Rb<sub>2</sub>PdTe<sub>2</sub> in Immm, orthorhombic
functional: GGA-PBEsol
average volume per atom: 34 Å^3/atom

Cs<sub>3</sub>AgAuI in I4/mmm, tetragonal
functional: MACE-MPA-0+D3(BJ) (machine-learned potential)
E<sub>f</sub>: -0.6 eV atom⁻¹

wurtzite-derived Mg<sub>2</sub>SbN<sub>3</sub>, under uniaxial strain of -0.8% in the [001] direction
functional: r²SCANh
calculated energy gap: 2.6 eV

KAgTe in P-6m2, hexagonal
functional: GGA-PBEsol
isotropic shear modulus μ (Hill approximation): 14.41 GPa
Hill-averaged Young's modulus: 36.87 GPa
C<sub>11</sub>: 80.00 GPa
C<sub>12</sub>: 40.05 GPa
C<sub>13</sub>: 7.68 GPa

In<sub>2</sub>Sb<sub>2</sub>Te<sub>3</sub>Se<sub>3</sub> in Pm, monoclinic
functional: rVV10
remark: doubtful: the gap is so narrow that the bands may be crossed or inverted
calculated energy gap: 0.1 eV

WPt in Amm2
functional: PBEsol+SOC
DOS near E<sub>F</sub> (about ±0.2 eV): 0.579 states/eV per atom

In<sub>2</sub>Ga<sub>2</sub>BAs<sub>5</sub> in I-4m2, tetragonal, under uniaxial strain of +1.5% in the [110] direction
functional: GGA-PBEsol
strain energy: 1.041 meV per atom
σ<sub>uniaxial</sub> (tensile > 0): 1.001 GPa

FrRbAg<sub>2</sub>TeSe in C2/m, monoclinic
functional: r²SCAN+D4+SOC
CBM effective mass: 0.09 m_0

CuAu-ordered In<sub>0.5</sub>Ga<sub>0.5</sub>Sb, 1/1 superlattice
functional: SOGGA
calculated energy gap: 0.0 eV
lab value: In0.5Ga0.5Sb (alloy, F-43m): band gap 0.34 eV

tetragonal magnesium fluoride, +4.5% [001]/[110] shear strain
functional: DFT-LDA
calculated smallest direct gap: 7.037 eV
lab value: unstrained MgF2 (P42/mnm): optical gap 11.8 eV (single crystal)

ordered GaSb<sub>0.75</sub>P<sub>0.25</sub> in P-43m, cubic
functional: PET-MAD-S 1.6 (machine-learned potential)
average volume per atom: 27 Å^3/atom

LaYLuF<sub>3</sub>Br<sub>6</sub> in Cm, monoclinic
functional: PET-MAD-S 1.6+D3(BJ) (machine-learned potential)
B<sub>0</sub>: 25 GPa

Cs<sub>2</sub>K<sub>2</sub>Na<sub>3</sub>LiTe<sub>4</sub> in Fmm2, orthorhombic
functional: r²SCAN
E<sub>f</sub>: -1.2 eV atom⁻¹

Mg<sub>3</sub>Nb<sub>2</sub>O<sub>8</sub> in R-3m, rhombohedral
functional: r²SCAN
remark: without LO-TO splitting
highest-frequency Γ mode without LO–TO splitting: 864 1/cm

Ta<sub>4</sub>ZrNb in P2/m, monoclinic
functional: GGA-PBEsol
DOS near E<sub>F</sub> (about ±0.4 eV): 1.395 states/eV per atom
largest normal-mode wavenumber at the simulation cell's Brillouin-zone center: 175.8 1/cm
mixing enthalpy with respect to I4/mmm Ta<sub>2</sub>Nb and I4/mmm Ta<sub>2</sub>Zr: 26.32 meV per atom

Cd2SnSiSb4 in I-42m
functional: MACE-MPA-0 (machine-learned potential)
average volume per atom: 34 Å^3/atom

YScCTe in P-6m2, hexagonal
functional: GGA-PBEsol
theoretical density: 5.797 g/cm^3
mean nearest-neighbor separation: 2.580 Å
lattice constant a: 3.662 Å
lattice parameter c: 13.49 Å
mean distance between the tellurium site and the 6 closest atoms: 3.005 Å

L12 Pt<sub>3</sub>Pd
functional: HSE
remark: doubtful
average Fermi velocity: 3.731 10⁵ m/s

Bi<sub>4</sub>Se<sub>3</sub>STe<sub>2</sub> in Pm, monoclinic
functional: r²SCAN
remark: doubtful: it includes the strain energy of another functional's geometry
E<sub>f</sub>: -0.3 eV atom⁻¹

hafnium diselenide in R-3m, rhombohedral
functional: HSE
calculated smallest direct gap: 2.229 eV
lab value: HfSe2 (1T, P-3m1): smallest direct gap 2.02 eV (reflectivity)

Mg<sub>2</sub>Si<sub>3</sub> in Pnnm, orthorhombic
functional: rev-vdW-DF2
remark: doubtful: the cell isn't fully relaxed
average volume per atom: 20 Å^3/atom

Al2SiSe in I-42d
functional: r²SCAN
static dielectric constant κ: 12

CeSnO<sub>4</sub> in P4/mmm, tetragonal, (001) biaxial strain, ε = -3%
functional: rVV10+U+SOC
average volume per atom: 12 Å^3/atom

hexagonal zirconium monoxide
functional: GGA-PBEsol
average volume per atom: 13 Å^3/atom
lab value: ZrO (Fm-3m): volume 12.33 Å³/atom (diffraction)